DFT results

r²SCAN+D3(BJ) run on TaMo3Se7Te in P3m1 finished: volume = 21.4 A^3/atom
r²SCAN+rVV10 run on ZrMo3Se2Te6 in P3m1 finished: volume = 25.7 A^3/atom
PET-MAD-S 1.6 (machine-learned potential) run on TaTiW4 in C2/m, +1.6% axial strain in the [010] direction finished: volume = 16.4 A^3/atom
PET-OMat-S (machine-learned potential) run on Pb4GeSe2Te3 in I4mm finished: volume = 32.3 A^3/atom
GFN1-xTB (tight binding) run on δ′-Ti2N in I41/amd, +2.25% biaxial strain in the (110) plane finished: volume = 12.5 A^3/atom [measured: unstrained Ti2N (I41/amd): volume 12.58 Å³/atom (diffraction)]
DFT (r2SCAN) run on Y4RuNi3 in I4/mmm, I4/mmm configuration, 42% heteroatomic pairs finished: volume = 19.2 A^3/atom
PET-OMat-S (machine-learned potential) run on Mg3Cu4Sn in I4/mmm finished: volume = 15.9 A^3/atom
HSE06+D3 run on C12H12N2S2 in P-1, under 3 GPa pressure finished: volume = 8.9 A^3/atom
hybrid DFT (HSE06) run on Ca2Rh in Fm-3m finished: volume = 27.7 A^3/atom
DFT (PBEsol) run on Ba2PtPdSn4 in Amm2 finished: volume = 26.5 A^3/atom
PET-MAD-S 1.6 (machine-learned potential) run on Na4SrAs2 in R-3m finished: volume = 25.4 A^3/atom
SevenNet-0 (machine-learned potential) run on CaFeF5 in Immm finished: volume = 15.4 A^3/atom [measured: CaFeF5 (P21/c): volume 14.11 Å³/atom (diffraction)]
PET-OMat-S+D3(BJ) (machine-learned potential) run on YAgTe2 in P-3m1 finished: volume = 27.5 A^3/atom
Stillinger-Weber (force field) run on Hg2Zn3Te5 in I-4m2, +3% biaxial strain in the (001) plane finished: volume = 31.1 A^3/atom
SevenNet-0 (machine-learned potential) run on Y2Ni4AlGe3 in P-4m2, -3% uniaxial strain along [100] finished: volume = 15.9 A^3/atom
SevenNet-0+D3(BJ) (machine-learned potential) run on alpha-CF4, under 8 GPa pressure finished: volume = 10.0 A^3/atom [measured: CF4 (C2/c) at ambient pressure: volume 13.28 Å³/atom (diffraction)]